{"formula": "Ti₃B₄H", "sg": "#166", "xc": "DFT-r2SCAN", "mean atomic volume [A^3/atom]": 8.8}
{"formula": "YAl2Si2", "sg": "P-3m1", "xc": "DFT-r2SCAN", "mean atomic volume [A^3/atom]": 20.0, "measured": "volume 20.06 Å³/atom (diffraction)"}